Calculated properties

| formula | space group | system | theory | result | observed |
|---|---|---|---|---|---|
| orthorhombic Na₄P₂Se₆ | Cmce, orthorhombic | - | r2SCAN | theoretical E_g 2.35 eV | - |
| tetragonal LiNaCs₂Br₄ | P4/mmm, tetragonal | - | r2SCAN+rVV10 | theoretical density 3.51 g/cm^3; energy relative to competing phases 101 meV per atom; cohesive energy 3.09 eV atom⁻¹ | - |
| monoclinic MnCuLiS₂ | P2₁/m, monoclinic | - | PBE | theoretical density 3.83 g/cm^3; energy relative to competing phases 25 meV per atom; cohesive energy 3.74 eV atom⁻¹ | - |
| orthorhombic Lu₄N₂S₃ | Pnnm, orthorhombic | - | HSE06 | theoretical lowest direct bandgap 2.45 eV; theoretical density 7.89 g/cm^3; energy relative to competing phases 78 meV per atom | - |
| monoclinic Y₂NCl₃ | C2/m, monoclinic | - | PBE | theoretical density 3.28 g/cm^3; energy relative to competing phases -29 meV per atom; cohesive energy 5.16 eV atom⁻¹ | - |
| hexagonal BiAuK₂Cs₂ | P6̄m2, hexagonal | - | r2SCAN+rVV10 | K_0 14 GPa | - |
| Co4Mn11O24 | Pmn21 | - | r2SCAN+U | V/N 10.3 Å³ per atom | - |
| triclinic CrRbI₃ | P1̄, triclinic | - | r2SCAN+rVV10 | energetic preference for ferromagnetism over the lowest-lying alternative ordering -5 meV per magnetic atom | - |
| LaCoO3 | Pnma | - | r2SCAN | net magnetic moment μ 0.00 μ_B/atom | LaCoO3 (phase not stated): saturation moment per atom 0.12 μB (10 K, tensile-strained epitaxial film on LSAT(110), magnetization curve) |
| trigonal Y₄GeS₂Br₄ | P3̄m1, trigonal | - | r2SCAN | theoretical E_g 0.66 eV | - |
| rhombohedral KNbB₂O₆ | R3̄, rhombohedral | - | derived from G0W0 with the Bethe-Salpeter equation (from r2SCAN) | theoretical abs(E_g,opt − 3.9 eV) 0.04 eV | - |
| hexagonal CaO₂ (calcium dioxide) | P6₃/mmc, hexagonal | - | optB86b-vdW | theoretical density 2.88 g/cm^3; energy relative to competing phases 182 meV per atom | CaO2 (I4/mmm): density 3.23 g/cm³ |
| orthorhombic KTeF₇ | Fmm2, orthorhombic | - | r2SCAN | net magnetic moment μ 0.00 μ_B/atom | - |
| monoclinic HgPdCs₄Sb₂ | C2/m, monoclinic | - | r2SCAN | V/N 42.4 Å³ per atom | - |
| orthorhombic V₂Nb₂Sr₃O₁₂ | Amm2, orthorhombic | - | r2SCAN+U | V/N 12.5 Å³ per atom | - |
| tetragonal PdSrF₄ | P4₂/mmc, tetragonal | - | r2SCAN | V/N 17.3 Å³ per atom | - |
| triclinic CH₃SCl₃ | P1̄, triclinic | - | r2SCAN+D4 | theoretical density 1.90 g/cm^3; energy relative to competing phases 180 meV per atom | - |
| tetragonal Cu₂LaO₄ | I4₁/a, tetragonal | nonmagnetic calculation | PBE | heat of formation -1.61 eV atom⁻¹ | - |
| Ca3CdPb2 | P-3m1 | - | r2SCAN | heat of formation -0.59 eV atom⁻¹ | - |
| rhombohedral Al₃Ga₂Li₅O₁₀ | R3m, rhombohedral | - | r2SCAN | theoretical density 4.12 g/cm^3; energy relative to competing phases 40 meV per atom; cohesive energy 5.26 eV atom⁻¹ | - |
| triclinic N₃S₅HO₄ | P1, triclinic | - | r2SCAN | V/N 16.7 Å³ per atom | - |
| sulvanite-type Cu3VTe4 | P-43m | - | r2SCAN | V/N 25.7 Å³ per atom | - |
| tetragonal Os₂CaSi₂ | I4/mmm, tetragonal | - | PBE | net magnetic moment μ 0.00 μ_B/atom | - |
| cubic InCoAc₂O₆ | Fm3̄m, cubic | nonmagnetic calculation | r2SCAN+U | shear elastic modulus 96.8 GPa; modulus of elasticity 247 GPa | - |
| tetragonal Sn₂CuCo₃Zr₂ | P4̄m2, tetragonal | - | r2SCAN | net magnetic moment μ 0.38 μ_B/atom | - |
| tetragonal In₅RuLa | P4/mmm, tetragonal | - | r2SCAN | shear elastic modulus 43.2 GPa; modulus of elasticity 108 GPa | - |
| cubic Cr₂SrO₄ | Fd3̄m, cubic | - | PBE | theoretical lowest direct bandgap 1.67 eV | - |
| orthorhombic Fe₂ScSi₂ | Pbcm, orthorhombic | nonmagnetic calculation | r2SCAN | K_0 189 GPa | - |
| tetragonal V₂RuO₆ | P4₂/mnm, tetragonal | - | r2SCAN+U | heat of formation -2.05 eV atom⁻¹ | - |
| tetragonal Cu₃Se₂ | P4̄2₁m, tetragonal | - | PBE | V/N 17.9 Å³ per atom | volume 17.54 Å³/atom (diffraction) |
| tetragonal BaCsCl₃ | I4/mcm, tetragonal | - | r2SCAN+rVV10 | heat of formation -2.67 eV atom⁻¹ | - |
| TbAu4Cd3 | Im-3m | - | r2SCAN | V/N 20.2 Å³ per atom | - |